DFT results

When LaLiCdAs2 (P3m1) (+1.5% biaxial strain in the (0001) plane) is calculated with HSE06 hybrid DFT, the lattice constant a is 4.471 Å, the lattice constant c is 7.062 Å, the density is 5.544 g/cm³, the mean distance to the nearest neighbour is 2.776 Å, the shortest distance from Li to its first shell of neighbours is 2.729 Å and the longest distance from Li to its first shell of neighbours is 3.135 Å. We ran r2SCAN meta-GGA on NbPd2 (Immm) and found that its lattice constant a is 2.832 Å, its lattice constant b is 3.924 Å, its lattice constant c is 8.413 Å, its density is 10.86 g/cm³, its mean distance to the nearest neighbour is 2.795 Å and its shortest distance from Pd to its first shell of neighbours is 2.795 Å. When hexagonal Bi2Ge3O9 (P63/m) is calculated with r2SCAN meta-GGA, the lattice constant a is 6.993 Å, the lattice constant c is 9.913 Å, the density is 6.169 g/cm³, the mean distance to the nearest neighbour is 1.802 Å, the shortest distance from Ge to its first shell of neighbours is 1.738 Å and the longest distance from Ge to its first shell of neighbours is 1.780 Å. In the lab, Bi2Ge3O9 (P63/m) shows a = 7.006, c = 9.786 Å (diffraction). We ran r2SCAN meta-GGA on Ta2Pt3 (P3m1) (at 12 GPa) and found that its lattice constant a is 2.811 Å, its lattice constant c is 22.85 Å, its density is 20.12 g/cm³, its mean distance to the nearest neighbour is 2.734 Å and its mean distance from the Ta site to its 12 nearest neighbours is 2.811 Å. When rhombohedral Ga3Al4P6As (R3m) is calculated with r2SCAN meta-GGA, the lattice constant a is 3.885 Å, the lattice constant c is 66.59 Å, the density is 3.308 g/cm³ and the mean distance to the nearest neighbour is 2.371 Å. We ran DFT (PBEsol) on tetragonal Mg4SSe2Te (I-42m) and found that its lattice constant a is 6.003 Å, its lattice constant c is 11.89 Å, its density is 3.216 g/cm³ and its mean distance to the nearest neighbour is 2.527 Å. When tetragonal CrCo2PdN (P4/mmm) (+0.8% uniaxial strain along [001]) is calculated with r2SCAN meta-GGA, the lattice constant a is 3.787 Å, the density is 8.477 g/cm³, the mean distance to the nearest neighbour is 2.068 Å and the mean transverse strain is -0.225 %. We ran r2SCAN+D3(BJ) on In2Se5 (Cc) (-1% uniaxial strain along [100]) and found that its lattice constant a is 4.055 Å, its lattice constant b is 15.58 Å, its lattice constant c is 12.29 Å, its density is 5.355 g/cm³, its mean distance to the nearest neighbour is 2.497 Å and its shortest distance from In to its first shell of neighbours is 2.545 Å. We ran HSE06 hybrid DFT on triclinic HgGaAlSe3Te (P1) and found that its lattice constant a is 5.882 Å, its lattice constant b is 5.956 Å, its lattice constant c is 6.859 Å, its density is 5.628 g/cm³ and its mean distance to the nearest neighbour is 2.479 Å. When chalcopyrite CdGeAs2 (I-42d) is calculated with DFT (PBEsol), the lattice constant a is 5.939 Å, the lattice constant c is 11.33 Å, the density is 5.565 g/cm³ and the mean distance to the nearest neighbour is 2.493 Å. Experiment gives it a = 5.943, c = 11.217 Å (chalcopyrite, 298 K) and a density of 5.6 g/cm³ (chalcopyrite, 298 K, crystalline). When monoclinic C6H8N2O2 (P21/c) (at 6 GPa) is calculated with r2SCAN+D3(BJ), the lattice constant a is 3.525 Å, the lattice constant b is 8.513 Å, the lattice constant c is 8.385 Å, the density is 1.871 g/cm³, the mean distance to the nearest neighbour is 1.158 Å and the shortest distance from C to its first shell of neighbours is 1.080 Å. Experimentally, C6H8N2O2 (P21/c) has a = 3.997, b = 8.918, c = 8.925 Å (single crystal, 173 K, single-crystal X-ray diffraction, on the paper's own axes). We ran HSE06 hybrid DFT on rhombohedral Li5HF4 (R-3m) and found that its lattice constant a is 2.833 Å, its lattice constant c is 34.81 Å, its density is 2.300 g/cm³, its mean distance to the nearest neighbour is 2.004 Å, its shortest distance from Li to its first shell of neighbours is 2.000 Å and its longest distance from Li to its first shell of neighbours is 2.015 Å. We ran r2SCAN meta-GGA on trigonal Ni2AuCuSn4 (P-3m1) and found that its lattice constant a is 4.067 Å, its lattice constant c is 10.40 Å, its density is 9.502 g/cm³ and its mean distance to the nearest neighbour is 2.586 Å. When orthorhombic SnGe4Se5 (Immm) (-1% uniaxial strain along [001]) is calculated with r2SCAN meta-GGA, the lattice constant a is 4.040 Å, the lattice constant b is 5.712 Å, the lattice constant c is 20.02 Å, the density is 5.781 g/cm³, the mean distance to the nearest neighbour is 2.789 Å and the shortest distance from Se to its first shell of neighbours is 2.764 Å. We ran r2SCAN meta-GGA on monoclinic Pb5Si4C3 (Pm) (at 2 GPa) and found that its lattice constant a is 7.251 Å, its lattice constant b is 3.886 Å, its lattice constant c is 9.519 Å, its density is 7.337 g/cm³, its mean distance to the nearest neighbour is 2.089 Å and its shortest distance from C to its first shell of neighbours is 1.357 Å. We ran r2SCAN meta-GGA on orthorhombic Ca4TeSF4 (Cmmm) (+2.4% uniaxial strain along [010]) and found that its lattice constant a is 5.406 Å, its lattice constant b is 12.62 Å, its lattice constant c is 5.408 Å, its density is 3.564 g/cm³, its mean distance to the nearest neighbour is 2.520 Å and its shortest distance from Ca to its first shell of neighbours is 2.337 Å.